{"compound": "alpha-SnO", "space_group": "P4/nmm", "method": "LDA", "atomic volume [Å3/atom]": 16.8, "measured": "volume 17.46 Å³/atom (diffraction)"}
{"compound": "KCl", "system": "P = 3 GPa", "method": "MACE-MPA-0 (machine-learned potential)", "atomic volume [Å3/atom]": 28.4, "measured": "KCl (Fm-3m) at ambient pressure: volume 31.15 Å³/atom (diffraction)"}
{"compound": "Cu2ScAlO4", "space_group": "P-3m1", "method": "r2SCAN", "atomic volume [Å3/atom]": 11.3}
{"compound": "AgMnO2", "space_group": "P6_3/mmc, no. 194", "method": "PET-OMat-S (machine-learned potential)", "atomic volume [Å3/atom]": 13.0}
{"compound": "InGaN2", "space_group": "P3m1", "system": "-1% biaxial strain in the (0001) plane", "method": "PBE", "atomic volume [Å3/atom]": 13.7}
{"compound": "GaAlN2", "space_group": "Pmc21", "method": "PBE", "atomic volume [Å3/atom]": 11.2}
{"compound": "RbCaInP2", "space_group": "P-4m2", "system": "+2.4% biaxial strain in the (001) plane", "method": "PBE", "atomic volume [Å3/atom]": 36.7}
{"compound": "TiMo3N4", "space_group": "P2/m, no. 10", "method": "BLYP", "atomic volume [Å3/atom]": 10.5}
{"compound": "GeHg2SnO5", "space_group": "P3m1, no. 156", "method": "r2SCAN+D3(BJ)", "atomic volume [Å3/atom]": 14.5}
{"compound": "InAs", "space_group": "P4/mmm", "method": "PBEsol", "atomic volume [Å3/atom]": 23.0, "measured": "InAs (F-43m): volume 27.79 Å³/atom (diffraction)"}
{"compound": "Mn2FeNi9", "space_group": "Cmmm, no. 65", "system": "biaxially strained by -1% in the (001) plane", "method": "MACE-MPA-0 (machine-learned potential)", "atomic volume [Å3/atom]": 11.2}
{"compound": "pyrite-type CdS2", "method": "LDA", "atomic volume [Å3/atom]": 20.1}
{"compound": "Na2SrV4O12", "space_group": "P4/nbm, no. 125", "system": "uniaxial strain ∥ [110]: -1.5%", "method": "MACE-MPA-0 (machine-learned potential)", "atomic volume [Å3/atom]": 15.6, "measured": "unstrained Na2SrV4O12 (P4/nbm): volume 14.77 Å³/atom (diffraction)"}
{"compound": "MnFePtCo", "space_group": "Pmmm, no. 47", "method": "PET-OMat-S (machine-learned potential)", "atomic volume [Å3/atom]": 11.5}
{"compound": "MgZnHf2O6", "space_group": "R3, no. 146", "method": "LDA", "atomic volume [Å3/atom]": 11.1}
{"compound": "TiWRh2", "space_group": "P4/mmm, no. 123", "method": "PBEsol", "atomic volume [Å3/atom]": 14.4}